Calculated properties

Hg4MgSTe4 (I-4m2) by B3PW91 => calculated band gap 0.7 eV
NbW2S3Te3 (Cm), +2.4% biaxial strain in the (100) plane by optB88-vdW => D(E) averaged from about 0.2 eV below to about 0.2 eV above EF 0.369 states/eV per atom
Ga2Te5 (I4/m), under +2.25% shear between [001] and [100] by AM05 (remark: doubtful) => mh* (harmonic average over directions) 0.309 m₀
Ga5P2AsSb2 (Imm2) by r2SCAN => calculated minimum direct band gap 0.564 eV
Pd3MoSi5 (P3m1) by PET-OMat-S (machine-learned potential) => shear modulus (VRH average) 21.39 GPa, Hill-averaged Young's modulus 60.80 GPa, c11 150.8 GPa, c12 109.7 GPa, c13 116.1 GPa, c33 186.7 GPa
ZrHfSiSe6 (P3m1) by PET-OMat-S (machine-learned potential) => minimum optical phonon frequency ω_min at the Γ point (imaginary modes negative) -108.4 1/cm
Ru3WTi2Si3 (Amm2) by r2SCAN => calculated density 8.705 g/cm^3, average nearest-neighbor distance 2.478 Å, unit-cell edge length a 3.622 Å, lattice parameter b 10.84 Å, unit cell dimension c 6.480 Å, mean bond length between the Ti site and its 11 nearest neighbours 2.776 Å
Nb3Ru4In (R-3m) by optB86b-vdW => D(E) averaged from about 0.2 eV below to about 0.2 eV above EF 1.055 states/eV per atom
Cr3Mo2C2 (C2/m), uniaxial [100] strain of +2.4% by r2SCAN => average volume per atom 11 Å³/atom
C12H14Cl4N4O2Pt (P-1), 4.5 GPa by rVV10 (remark: doubtful) => mh* (harmonic average over directions) 4.488 m₀
Bi3Ba6N2 (I4/mmm), uniaxial [110] strain of +1% by PBEsol => D(E) averaged from about 0.4 eV below to about 0.4 eV above EF 1.133 states/eV per atom, ΔE vs. the undeformed cell 0.576 meV/atom, σ (uniaxial, tension positive) 0.420 GPa
C4H4O2 (P21), +2% biaxial strain in the (001) plane by evGW@r²SCAN => calculated band gap 8.0 eV
Ti (Cccm) by OFR2 => average volume per atom 17 Å³/atom [measured: Ti (P63/mmc): volume 17.64 Å³/atom (diffraction)]
InSnAu2Co (P3m1), spin polarisation off by rMS-RPBEl => D(E) averaged from about 0.4 eV below to about 0.4 eV above EF 0.734 states/eV per atom
BiSbTe3, two-dimensional crystal, uniaxial strain of +1% parallel to the shortest primitive vector by HSEsol => valence band maximum below the vacuum level 5.5 eV
SnSmO (P4/nmm) by SCAN+rVV10 => D(E) averaged from about 0.2 eV below to about 0.2 eV above EF 0.963 states/eV per atom, spin polarisation of the electronic states near the Fermi level 64.12 %, maximum local spin moment 5.101 μ_B
C2H4N2S2 (P2_1/c) by vdW-DF2 => average volume per atom 13 Å³/atom
InSiTe3 (P-31m), (0001) biaxial strain, ε = -0.5% by vdW-DF2 => ΔE vs. the undeformed cell 0.403 meV/atom, avg. in-plane stress (+ = tension) -0.353 GPa
Al2Cu3RhZr2 (P3m1) by r2SCAN => E_f -0.5 eV/atom
TaCsBr6 (R-3) by WC => calculated minimum direct band gap 1.806 eV
TaSrNO2 (Pmc2_1), uniaxial [010] strain of -1% by TASK => 50th-percentile optical transition energy 7.571 eV
Sb3Ga3N5As (P3m1) by PBEsol+D3(BJ) => D(E) averaged from about 0.4 eV below to about 0.4 eV above EF 0.216 states/eV per atom
Co2Pd3Fe3 (Pmmm) by BEEF-vdW => D(E) averaged from about 0.2 eV below to about 0.2 eV above EF 0.821 states/eV per atom, spin polarisation of the electronic states near the Fermi level -68.08 %, maximum local spin moment 2.990 μ_B
AgGaSTe (Ima2), at 4.5 GPa by PBEsol (remark: doubtful: the gap is so narrow that the bands may be inverted) => mh* (harmonic average over directions) 0.594 m₀